First-principles data

In the lab, Sr2GeSe4 (Ama2) shows a density of 4.66 g/cm³ (orthorhombic, calculated from lattice parameters). At the r²SCAN+rVV10 level, gamma-Sr2GeSe4 shows a ρ of 4.66 g/cm^3, a decomposition energy (negative if stable) of -12 meV/atom and a cohesive energy of 4.19 eV atom⁻¹.
Experiment gives CsAuTe (Pmma) a volume of 39.55 Å³/atom (diffraction). At the r²SCAN level, CsAuTe (Pmma) shows an average volume per atom of 41.0 Å3/atom.